Compound  Space group  System  experimental value  Functional  Remark  Average volume per atom [Å^3/atom]
Pb3C2Ge  Cm  -  -  MACE-MPA-0 (machine-learned potential)  -  22.7
AgNi4In  P-6m2  -  -  DFT (PBEsol)  -  13.0
wurtzite MgS  P6_3mc  -  MgS (Fm-3m): volume 17.61 Å³/atom (diffraction)  PET-OMat-S (machine-learned potential)  -  23.1
ordered Ga0.5Al0.5P0.5As0.5  R3m  ε_biax = -0.5% in the (11-20) plane  -  GFN1-xTB (tight binding)  -  22.1
D88 Ti5Si3  -  -  volume 15.57 Å³/atom (diffraction)  PET-OMat-S (machine-learned potential)  -  15.5
Sr2TiVO6  P4/mmm  -  -  DFT (r2SCAN)  -  11.7
Zr2VNb2N5  R3m  -  -  PET-OMAD-S (machine-learned potential)  -  10.6
HfGeO4  I-4m2  -  HfGeO4 (I41/a): volume 10.34 Å³/atom (diffraction)  DFT (PBEsol)  -  12.2
ordered Hf0.25Zr0.5Ti0.25N  Pmm2  ε_biax = +3% in the (001) plane  -  DFT (r2SCAN)  -  11.8
ordered TiPtGe0.5Si0.5  R3m  -  -  DFT (PBEsol)  -  16.9
CuNbS3  R3c  -  -  DFT (PBEsol)  -  18.0
V3Co4NiSi4  Pm  -  -  PET-OMat-S (machine-learned potential)  -  11.9
ordered YSc0.5In0.5N2  R-3m  ε_biax = +1% in the (10-10) plane  -  PET-MAD-S 1.6+D3(BJ) (machine-learned potential)  -  13.3
CdZnS2  Ima2  -4.5% biaxial strain in the (100) plane  -  Stillinger-Weber (force field)  -  21.0
SbB2N3  Fmm2  -  -  DFT-LDA  -  10.9
cubic SbRb3  Fm-3m  -  -  SevenNet-l3i5 (machine-learned potential)  -  44.6
CaF2  Pnma  -1% uniaxial strain along [010]  unstrained CaF2 (Fm-3m): volume 13.50 Å³/atom (100 K, diffraction)  DFT (PBEsol)  -  12.2
SnCdZn2O4  Amm2  -  -  PET-OMat-S (machine-learned potential)  -  15.9
ZrS2  Pca2_1  uniaxial strain ε = -0.75% along [100]  -  PET-OMAD-S (machine-learned potential)  -  19.4
ordered In0.5Al0.5P0.5As0.5  Pmm2  -  -  DFT (PBE)  -  24.8
CaSrMn2O6  P4/mmm  -  -  DFT-LDA  not the ground state  10.3
Ta3Nb3Br16  Cm  +1% biaxial strain in the (001) plane  -  rev-vdW-DF2  -  26.1
Co2FeAl  Fm-3m  -  -  CHGNet 0.3.0 (machine-learned potential)  -  11.6
B2 HfRu  -  -  volume 16.77 Å³/atom (diffraction)  DFT (PBE)  -  17.0
Si2CGe  P3m1  -  -  GFN1-xTB (tight binding)  -  16.6
ordered Sn0.5Si0.5O2  Cmmm  ε_biax = -1% in the (001) plane  -  SevenNet-0 (machine-learned potential)  -  10.1
KLaRu2O6  Amm2  ε_biax = +1.5% in the (001) plane  -  MACE-MPA-0+D3(BJ) (machine-learned potential)  -  12.6
ZrTi2N3  C2/m  ε_biax = -2.4% in the (010) plane  -  DFT (r2SCAN)  -  10.1
InAlO3  P6_3/mmc  ε_biax = -2% in the (0001) plane  -  DFT (PBEsol)  -  10.7
TaSnS4  P-6m2  -  -  rVV10  -  21.6
AlSb  -  uniaxial strain ε = +0.8% along [110]  unstrained AlSb (F-43m): volume 28.86 Å³/atom (diffraction)  r2SCAN+rVV10  -  29.4
V6AuSi  Pm-3  -  -  MACE-MPA-0 (machine-learned potential)  -  13.7